DFT results

The (112̄0) surface plane of AsGa₃PSb (P3m1) (6.0 Å film) was studied in LDA, where its EA equals 5.09 eV.

A 2D slab of beta-GaS (3 layers) was studied in PBE+D3(BJ), where its EA equals 3.97 eV.

The (010) surface plane of hafnium zirconium oxide HfZrO₄ (Cmmm) (6.9 Å film) was studied in WC, where its EA equals 3.80 eV.

The (010) surface plane of indium gallium phosphide InGa₃P₄ (Cm) (9.8 Å film) was studied in PBE0@PBE, where its EA equals 3.75 eV.

The (112̄0) surface plane of CuPt-ordered AsGa₂P (11.8 Å film) was studied in PBEsol, where its EA equals 4.20 eV.

The (100) surface plane of zirconium titanium oxide ZrTiO₄ (Pmma) (5.8 Å film) was studied in PBE, where its EA equals 4.32 eV.

A 2D slab of hafnium zirconium selenide Hf₂ZrSe₆ (C2/m) (1 layer) was studied in PBE+D3(BJ), where its EA equals 5.04 eV.

Within r2SCAN+D3(BJ), a 2D slab of Bi₂Sb₂SeTe₅ (Pm) (3 layers) (remark: doubtful) is found to have an EA of 4.59 eV.

Within TPSS, a (010) film of Ga2AlAsSb2 (about 9 Å thick ({100} on the underlying tetragonal axes), with P for the outermost As) is found to have an EA of 3.93 eV.

The (010) surface plane of hafnium zirconium sulfide HfZrS₄ (P2₁/c) (6.3 Å film) was studied in PBEsol, where its EA equals 4.58 eV.

The (112̄0) surface plane of AlAsGaN (R3m) (7.1 Å film) was studied in PBE, where its EA equals 4.09 eV.

The (100) surface of BaCO3 (C2/m) (10.1 Å film) was studied in PBEsol, where its EA equals 1.39 eV.

The (001) surface plane of Al₂O₇Si₂ (C2/c) (4.4 Å film) was studied in PBE, where its EA equals 2.37 eV.

The (11-20) surface of MgCdTe2 (P3m1) (4.5 Å film) was studied in LDA, where its EA equals 3.42 eV.

The (10-10) surface of wurtzite ZnS (P63mc) (6.7 Å film) was studied in HSE06@PBE, where its EA equals 3.39 eV. Measurements on ZnS (phase not stated) find an electron affinity of 3.8 eV.

Within PBE+D3(BJ), a 2D slab of 1T-Se₂Sn (4 layers) is found to have an EA of 5.29 eV. As measured, Se2Sn (P-3m1) has an electron affinity of 5.18 eV (n-type).

The (112̄0) surface plane of wurtzite AlP (3.9 Å film) was studied in HSE06, where its EA equals 3.50 eV.

A 2D slab of Bi₂GeTe₄ (R3̄m) (1 layer) was studied in rVV10, where its EA equals 4.41 eV.

The (101̄1) surface plane of corundum-type In₂O₃ (R3̄c) (6.9 Å film) was studied in HSE06@PBE, where its EA equals 6.21 eV. As measured, In2O3 (Ia-3) has an electron affinity of 4.5 eV.

Within PBEsol+D3(BJ), the (112̄0) surface plane of WZ AlAs (10.0 Å film) is found to have an EA of 3.84 eV. As measured, AlAs (F-43m) has an electron affinity of 3.56 eV.

A 2D slab of P-AuBr (4 layers) was studied in rev-vdW-DF2, where its EA equals 4.07 eV.

The (112̄0) surface plane of indium gallium zinc oxide InGaZnO₄ (R3m) (8.4 Å film) was studied in PBE, where its EA equals 4.75 eV.

A 2D slab of Bi₂SeTe₂ (R3̄m) (1 layer) was studied in PBE+D3(BJ), where its EA equals 4.44 eV.

Within r²SCAN, the (112̄0) surface plane of Al₂NP (P3m1) (7.0 Å film) is found to have an EA of 3.57 eV.

Within rVV10, a sheet of alpha-SnO (P4/nmm) (3 layers) is found to have an EA of 3.98 eV. Experimentally, SnO (P4/nmm) has an electron affinity of 3.8 eV (printed film about 4 nm thick, UPS).

The (100) surface of In3P2As (I-4m2) (8.5 Å film) was studied in PBE, where its EA equals 4.06 eV.

The (112̄0) surface plane of α-AlNaO₂ (7.2 Å film) was studied in optB86b-vdW, where its EA equals 2.30 eV.

The (100) surface plane of bronze-phase O₂Ti (17.6 Å film) was studied in WC, where its EA equals 4.75 eV. Experiment gives O2Ti (rutile, P42/mnm) an electron affinity of 3.9 eV (approximate).

Within r2SCAN+rVV10, a sheet of SnGeSe2 (Pmc21) (2 layers) (remark: doubtful) is found to have an EA of 3.98 eV.

A (110)-oriented film of BN (about 8 Å thick) was studied in r²SCAN, where its EA equals 3.78 eV.

The (11-20) surface of CsLaNF (R3m) (3.9 Å film) was studied in PBE, where its EA equals 1.23 eV.

Within PBEsol, the (100) surface plane of β-Ga₂O₃ (17.9 Å film) is found to have an EA of 4.86 eV. Measurements on it find an electron affinity of 4 eV (single crystal, (100) face, photoemission spectroscopy).